Computed values

Calculations on Na2Ta4O11 (R-3c) with BEEF-vdW yield a mean atomic volume of 12 Å³/atom. In the lab, it shows a volume of 11.99 Å³/atom (diffraction).
With r²SCAN, we obtain for Hg3Se2Br2 (C2/m) a mean atomic volume of 30 Å³/atom. As measured, it has a volume of 28.79 Å³/atom (diffraction).